First-principles data

Ni5Al6 intermetallic [Immm]; PET-OMat-S (machine-learned potential) (remark: without LO-TO splitting); highest phonon wavenumber at q = 0 (without LO–TO splitting): 370 1/cm
ordered Cd0.5Zn0.5S0.75Se0.25 [P3m1]; GGA-PBEsol (remark: without LO-TO splitting); highest phonon wavenumber at q = 0 (without LO–TO splitting): 332 1/cm
wolframite-type MgWO4, +1.5% uniaxial strain along [100], other dimensions held; GGA-PBEsol (remark: without LO-TO splitting); highest phonon wavenumber at q = 0 (without LO–TO splitting): 891 1/cm [experiment: unstrained MgWO4 (wolframite, P2/c): highest zone-centre phonon 916.8 cm⁻¹ (single crystal, Raman scattering)]
lanthanum lutetium oxide LaLuO3 [P3m1], +1.5% uniaxial strain along [11-20], other dimensions held; GGA-PBEsol (remark: without LO-TO splitting); highest phonon wavenumber at q = 0 (without LO–TO splitting): 514 1/cm